Computed values

crystal  space group  system  functional  volume [Å³/atom]  experiment
rhombohedral InSbTe3  R3m, rhombohedral  -  PBE+D3(BJ)  30.8  -
cubic YHg  Pm-3m, cubic  -  DFT (PBE)  25.9  volume = 24.96 Å³/atom (diffraction)
cubic CdHF  F-43m, cubic  -  DFT (PBE)  12.9  -
trigonal Ti5NbC3N3  P3m1, trigonal  uniaxially strained by -3% along [1-100]  DFT (PBE)  9.9  -
tetragonal Sn5SSeTe3  I4mm, tetragonal  -  DFT (PBE)  30.8  -
B2 cesium bromide  -  at 1.5 gigapascals  r2SCAN meta-GGA  37.4  -
Ga4NP3  P-4m2  -  r2SCAN meta-GGA  17.7  -
Ge3SiO8  P2/m  -  PET-OMAD-S (machine-learned potential)  9.0  -
Sr2HfZrO6  P4/mcc  -0.75% biaxial strain in the (001) plane  SevenNet-l3i5 (machine-learned potential)  14.0  -
rhombohedral BaFe2HfO6  R3, rhombohedral  -  SevenNet-l3i5 (machine-learned potential)  12.9  -
hexagonal Al2NP  P-6m2, hexagonal  -  rev-vdW-DF2  20.3  -
orthorhombic SnCdO2  Cmc21, orthorhombic  -  rev-vdW-DF2  15.3  -
orthorhombic NbV  Cmmm, orthorhombic  ε_biax = +1.2% in the (010) plane  LAK  16.7  -
tetragonal dinickel boride  I4/mcm, tetragonal  ε_biax = -1% in the (100) plane  DFT (PBE)  8.7  unstrained Ni2B (I4/mcm): volume = 8.82 Å³/atom (diffraction)
orthorhombic Fe3CoPt3Ni5  Pmmm, orthorhombic  -  MACE-MPA-0 (machine-learned potential)  12.5  -
trigonal SrCaSb4O12  P-31m, trigonal  -  DFT (PBE)  15.0  -
cubic hafnium silicate  F-43m, cubic  -  DFT (PBE)  23.8  HfSiO4 (I41/amd): volume = 10.73 Å³/atom (diffraction)
monoclinic indium disilicate  C2/m, monoclinic  at 5 gigapascals  DFT (PBE)  12.0  In2Si2O7 (C2/m) at ambient pressure: volume = 11.89 Å³/atom (300 K, diffraction)
rhombohedral Pb4SnS4Te  R3m, rhombohedral  uniaxially strained by +4.5% along [010]  DFT (PBEsol)  27.0  -
hexagonal magnesium silicon nitride  P-6m2, hexagonal  -  SevenNet-0 (machine-learned potential)  10.3  -
rhombohedral calcium cyanamide  R-3m, rhombohedral  ε_biax = +1% in the (0001) plane  SevenNet-0 (machine-learned potential)  15.1  unstrained CaCN2 (R-3m): volume = 14.54 Å³/atom (diffraction)
tetragonal Sn3CGe2  I-4m2, tetragonal  -  vdW-DF-cx  24.8  -
epsilon-indium monoselenide  -  -  PET-OMAD-S+D3(BJ) (machine-learned potential)  27.3  -
tetragonal calcium titanate  P4mm, tetragonal  -  SevenNet-l3i5+D3(BJ) (machine-learned potential)  11.8  CaTiO3 (Pnma): volume = 11.17 Å³/atom (298 K, diffraction)